Calculated properties

PBEsol predicts that Ni4N [P-43m] has a volume of 10.3 Å³ per atom.
PBE predicts that hexagonal LiLu2ZnIn2 [P-6m2, #187] has a volume of 22.2 Å³ per atom.
LDA gives hexagonal CrNbSe4 [P-6m2, #187] (remark: doubtful) a volume of 19.3 Å³ per atom.
r2SCAN+rVV10 predicts that tetragonal ZrTaSi2 [P4/mmm, #123] has a volume of 18.0 Å³ per atom.
r2SCAN+rVV10 gives tetragonal ordered MgZr0.5Ti0.5O3 [P4/mmm, #123] a volume of 12.3 Å³ per atom.
PBEsol predicts that tetragonal Pb2MgSn2Te5 [P4mm, #99] has a volume of 30.5 Å³ per atom.
PBE gives monoclinic SnHf3O8 [C2/m, #12] a volume of 12.7 Å³ per atom.
vdW-DF-C09 predicts that orthorhombic Al2NP [Amm2, #38] has a volume of 14.5 Å³ per atom.
PBE+U gives LaMn2F8 [I-42m] a volume of 14.0 Å³ per atom.
PBE+U predicts that monoclinic CoSn2P2O10 [P21/c, #14] has a volume of 12.7 Å³ per atom.
PBEsol predicts that monoclinic Ga2AlN3 [Cm, #8] (+1.5% (100) biaxial strain) has a volume of 11.3 Å³ per atom.
GFN1-xTB (tight binding) predicts that BC8 tin has a volume of 30.0 Å³ per atom. In experiments on Sn (I41/amd), the volume is 27.05 Å³/atom (diffraction).
PBE+rVV10L gives tetragonal Li2MnCoP2 [P-4m2, #115] (-0.5% (001) biaxial strain) a volume of 13.2 Å³ per atom.
rev-vdW-DF2 predicts that trigonal Ge2Ga2Se5 [P-3m1, #164] has a volume of 22.2 Å³ per atom.
PET-OMat-S+D3(BJ) (machine-learned potential) predicts that trigonal ordered MoSe1.5Te0.5 [P3m1, #156] (ordered P3m1 structure with 6% unlike-atom pairs) has a volume of 20.8 Å³ per atom.
PBEsol predicts that orthorhombic ordered SrHf0.5Zr0.5O3 [Pmm2, #25] has a volume of 14.0 Å³ per atom.